Computed values

| formula | space group | case | method | remark | result | expt. |
|---|---|---|---|---|---|---|
| In2AsSb | No. 156 | - | GGA-PBEsol | - | average volume per atom 31.1 Å³ per atom | - |
| MoWN2 | No. 187 | (11-20) surface plane, 8.5 Å film | GGA-PBEsol | - | density of states within about 0.2 eV of the Fermi energy 0.527 states/eV per atom | - |
| TiAgSc2N4 | No. 187 | - | r²SCAN | - | density of states within about 0.4 eV of the Fermi energy 0.174 states/eV per atom | - |
| MnAuZn2 | P4/mmm | (110) surface, 3.9 Å film | GGA-PBEsol | - | work function 4.51 eV | - |
| Ni4MoV | No. 12 | (110) surface plane, 7.4 Å film | r²SCAN | doubtful: it includes the strain energy of another functional's geometry | surface energy 3.10 J/m² | - |
| Mo2WZr3N6 | No. 146 | - | RPBE | - | density of states within about 0.4 eV of the Fermi energy 0.262 states/eV per atom | - |
| ZrTi2O | Cmmm | - | r²SCAN | - | average volume per atom 14.8 Å³ per atom | - |
| alpha′-FeCo | - | (110) surface plane, 4.0 Å film | GGA-PBEsol | - | density of states within about 0.2 eV of the Fermi energy 0.778 states/eV per atom; spin polarization near the Fermi level -53.60 %; largest single-site spin moment (m_max) 2.784 μ_B | - |
| YTaBr2Cl6 | P1 | - | r2SCAN+rVV10 | doubtful: it includes the strain energy of another functional's geometry | energy relative to the composition-weighted average of YTaCl8 and YTaBr8 in their P2 forms 0.978 meV per atom | - |
| L10 NiCo | No. 123 | (110) surface plane, 8.6 Å film | r²SCAN | doubtful: it includes the strain energy of another functional's geometry | surface energy 2.48 J/m² | - |
| 1T-SnSe2 | No. 164 | freestanding sheet, 1 layer | PBE+D3(BJ) | - | ionization potential (IP) 5.96 eV | - |
| CdAs2O6 | P-31m | - | r²SCAN | - | calculated largest E_g near the Fermi energy 2.796 eV; calculated energy separation between the highest filled and lowest empty states 2.796 eV | - |
| Pt3Se4Te2 | No. 12 | - | LDA | - | density of states within about 0.2 eV of the Fermi energy 0.291 states/eV per atom | - |
| ε-InSe | P-6m2 | sheet, 2 layers | PBE+D3(BJ) | - | mean nearest-neighbour distance 2.656 Å; vertical distance between the top and bottom atoms 13.70 Å; average interlayer spacing 8.325 Å | - |
| NiO | Fm-3m | (001) surface, 6.3 Å film | RPBE | not the ground state | work function 3.95 eV | NiO (NaCl type, Fm-3m): work function 5.55 eV |
| Be2CaAs2 | No. 164 | (11-20) surface plane, 3.9 Å film | GGA-PBEsol | - | ionization potential (IP) 4.54 eV | - |
| Ge3Si | No. 115 | - | GGA-PBEsol | - | lattice parameter a 3.974 Å; unit-cell parameter c 5.611 Å | - |
| AlInN2 | No. 26 | Cd_In defect, under +0.8% of biaxial strain in the (001) plane (on the ordered crystal's own axes), 1 in 8 | GGA-PBE | - | substitution energy 2.17 eV | - |
| MnP-type NiSi | No. 62 | - | PBE+D2 | - | density of states within about 0.2 eV of the Fermi energy 0.258 states/eV per atom | - |
| PbSeO3 | P21/m | sheet, 3 layers | LDA | doubtful | hole effective mass (harmonic mean over directions) 3.791 m_0 | - |
| inverse perovskite InLa3N | - | - | r2SCAN+rVV10 | - | average volume per atom 26.9 Å³ per atom | volume 26.96 Å³/atom (diffraction) |
| MoP | P-6m2 | - | vdW-DF-C09 | - | calculated VBM–CBM gap 0.00 eV | band gap 0 eV (a metal, no gap) |
| In2PAs | No. 160 | (11-20) surface plane, 6.4 Å film | HSE06 | - | electron affinity 4.27 eV | - |
| Janus SnSSe | No. 156 | As_Se defect, 25% As | rev-vdW-DF2 | - | lattice parameter a 3.845 Å; unit-cell parameter c 5.497 Å; mean distance between the dopant and its 3 nearest neighbours 2.728 Å; per-atom volume change ΔV/V_0 -4.507 % | - |